First-principles data

Q: What does r²SCAN give for scheelite calcium tungstate?
A: The orientation-averaged shear modulus G is 38.0 GPa, the Young's modulus of a randomly oriented polycrystal is 99.1 GPa, the isotropic Poisson ratio ν is 0.304, the c11 is 152 GPa, the c12 is 66.5 GPa and the c13 is 48.2 GPa.
In the lab, it shows a shear modulus of 37.18 GPa (tetragonal, 295 K, Hill average of single-crystal elastic constants), a Young's modulus of 96 GPa, a Poisson's ratio of 0.29, a C11 of 143 GPa (single crystal, 293 K), a C12 of 65.2 GPa (1.5 K, ultrasound velocities) and a C13 of 41 GPa (scheelite, single crystal, 298 K).

Task: estimate the PBE0 result for L10 IrNb.
Answer: orientation-averaged shear modulus G 111 GPa, Young's modulus of a randomly oriented polycrystal 295 GPa, isotropic Poisson ratio ν 0.331, c11 481 GPa, c12 178 GPa and c13 197 GPa
Experimentally, it has a Young's modulus of 268 GPa (L1_0).

Task: estimate the revPBE+D3 result for Cu6Sn5 (C2/c).
Answer: orientation-averaged shear modulus G 45.9 GPa, Young's modulus of a randomly oriented polycrystal 119 GPa, isotropic Poisson ratio ν 0.300, c11 173 GPa, c12 68.5 GPa and c13 62.1 GPa
When Cu6Sn5 (C2/c) is measured, the shear modulus is 32.68 GPa (293 K, from Young's modulus and Poisson's ratio measured in compression), the Young's modulus is 85.56 GPa (293 K, static compression test) and the Poisson's ratio is 0.31 (ultrasonic pulse-echo).

Task: estimate the HSE06+D3 result for AlB2-type MgB2 (P6/mmm).
Answer: orientation-averaged shear modulus G 139 GPa, Young's modulus of a randomly oriented polycrystal 325 GPa, isotropic Poisson ratio ν 0.169, c11 468 GPa, c12 64.5 GPa and c13 37.2 GPa
As measured, MgB2 (P6/mmm) has a shear modulus of 115.3 GPa (ceramic, resonant ultrasound spectroscopy), a Young's modulus of 272.5 GPa (ceramic, resonant ultrasound spectroscopy) and a Poisson's ratio of 0.181 (ceramic, resonant ultrasound spectroscopy).

Task: estimate the r2SCAN+D4 result for rock-salt RbCl (Fm-3m).
Answer: orientation-averaged shear modulus G 8.50 GPa, Young's modulus of a randomly oriented polycrystal 21.9 GPa, isotropic Poisson ratio ν 0.290, c11 42.4 GPa, c12 4.9 GPa and c13 4.9 GPa
Experiment gives RbCl (Fm-3m) a shear modulus of 7.5 GPa (cubic, 293 K, polycrystal average from single-crystal data), a Young's modulus of 19.73 GPa (NaCl structure, polycrystal, 298 K, Voigt-Reuss-Hill average of single-crystal constants, from single-crystal elastic constants), a Poisson's ratio of 0.297 (rock salt, 295 K, Hill average from single-crystal stiffnesses, ultrasonic pulse), a C11 of 36.24 GPa (cubic, single crystal, 300 K) and a C12 of 6.45 GPa (300 K).

Task: estimate the BLYP result for FeTi (Pm-3m).
Answer: orientation-averaged shear modulus G 84.3 GPa, Young's modulus of a randomly oriented polycrystal 219 GPa, isotropic Poisson ratio ν 0.296, c11 352 GPa, c12 92.3 GPa and c13 92.3 GPa
When it is measured, the C11 is 310 GPa (B2 (CsCl type), ultrasonic resonance and velocity) and the C12 is 86 GPa (B2 (CsCl type), ultrasonic resonance and velocity).

Task: estimate the RPBE result for manganese aluminate spinel (Fd-3m).
Answer: orientation-averaged shear modulus G 73.7 GPa, Young's modulus of a randomly oriented polycrystal 193 GPa, isotropic Poisson ratio ν 0.309, c11 237 GPa, c12 134 GPa and c13 134 GPa
In experiments on MnAl2O4 (Fd-3m), the shear modulus is 88.7 GPa (single crystal, Brillouin scattering), the C11 is 271.3 GPa (single crystal, Brillouin scattering) and the C12 is 164.8 GPa (single crystal, Brillouin scattering).

Task: estimate the r2SCAN+rVV10 result for half-Heusler CoSbZr.
Answer: orientation-averaged shear modulus G 88.2 GPa, Young's modulus of a randomly oriented polycrystal 221 GPa, isotropic Poisson ratio ν 0.254, c11 301 GPa, c12 74.5 GPa and c13 74.5 GPa
Experimentally, it has a Young's modulus of 207 GPa (half-Heusler, polycrystal, spark plasma sintered, PEM).

Q: What does GGA-PBEsol give for triiron phosphide (I-4)?
A: The orientation-averaged shear modulus G is 90.9 GPa, the Young's modulus of a randomly oriented polycrystal is 238 GPa, the isotropic Poisson ratio ν is 0.311, the c11 is 294 GPa, the c12 is 172 GPa and the c13 is 153 GPa.

Task: estimate the r2SCANh result for rhombohedral perovskite praseodymium aluminate.
Answer: orientation-averaged shear modulus G 127 GPa, Young's modulus of a randomly oriented polycrystal 317 GPa, isotropic Poisson ratio ν 0.249, c11 380 GPa, c12 144 GPa and c13 101 GPa

Task: estimate the r2SCAN+rVV10 result for cadmium antimonide (Pbca).
Answer: orientation-averaged shear modulus G 21.9 GPa, Young's modulus of a randomly oriented polycrystal 57.2 GPa, isotropic Poisson ratio ν 0.307, c11 73.7 GPa, c12 37.2 GPa and c13 32.3 GPa

Task: estimate the GGA-PBEsol result for thallium (P6_3/mmc).
Answer: orientation-averaged shear modulus G 6.96 GPa, Young's modulus of a randomly oriented polycrystal 19.7 GPa, isotropic Poisson ratio ν 0.411, c11 42.8 GPa, c12 34.9 GPa and c13 30.0 GPa
As measured, it has a shear modulus of 2.67 GPa, a Young's modulus of 7.9 GPa (293 K, low reliability), a Poisson's ratio of 0.45 (α-Tl, hcp), a C11 of 40.83 GPa (alpha, hcp, single crystal, 295 K, adiabatic), a C12 of 35.4 GPa (single crystal, 300 K, ultrasonic pulse-echo) and a C13 of 29 GPa (hexagonal, single crystal, 298 K, adiabatic).